Simulation summary

orthorhombic GdNi (Cmcm, orthorhombic) by DFT (r2SCAN) → site-resolved spin magnetic moment of Gd 7.16 μ_B, site-resolved spin magnetic moment of Ni 0.17 μ_B [lab value: ordered moment = 0.11 μB (orthorhombic CrB type, for Ni, 25 K, Ni L2)]
Gd2CuO4 (I4/mmm) by PBE0 → site-resolved spin magnetic moment of Gd 6.86 μ_B, site-resolved spin magnetic moment of Cu 0.66 μ_B
cubic GdPd3 (Pm-3m, cubic) by r2SCANh → site-resolved spin magnetic moment of Gd 7.04 μ_B
cubic Laves phase GdPt2 by PBE+D3 → site-resolved spin magnetic moment of Gd 6.94 μ_B
C-type gadolinium(III) oxide by r2SCAN+rVV10 → site-resolved spin magnetic moment of Gd 6.86 μ_B
GdPd (Cmcm) by RPBE → site-resolved spin magnetic moment of Gd 6.98 μ_B
GdFeO3 (Pnma) by r2SCAN+D4 → site-resolved spin magnetic moment of Gd 6.85 μ_B, site-resolved spin magnetic moment of Fe 3.79 μ_B
LiGdF4 (I41/a) by DFT-PBEsol → site-resolved spin magnetic moment of Gd 6.81 μ_B
orthorhombic GdPt (Pnma, orthorhombic) by PBE+D3 → site-resolved spin magnetic moment of Gd 6.95 μ_B
GdRh2Si2 (I4/mmm) by AM05 → site-resolved spin magnetic moment of Gd 6.99 μ_B
orthorhombic gadolinium monosilicide (GdSi) (Pnma, orthorhombic) by DFT-PBEsol → site-resolved spin magnetic moment of Gd 7.03 μ_B
zircon gadolinium orthovanadate by revPBE → site-resolved spin magnetic moment of Gd 6.84 μ_B
GdIn3 (Pm-3m) by HSE06+D3 → site-resolved spin magnetic moment of Gd 7.18 μ_B
GdScS3 (Pnma) by HSEsol → site-resolved spin magnetic moment of Gd 6.99 μ_B
MgZn2-type GdRu2 by B3LYP → site-resolved spin magnetic moment of Gd 7.19 μ_B, site-resolved spin magnetic moment of Ru 0.78 μ_B
gadolinium orthoaluminate perovskite by HSEsol → site-resolved spin magnetic moment of Gd 6.87 μ_B [lab value: ordered moment = 6.1 μB (for Gd, below 0.83 of the Néel temperature, neutron diffraction)]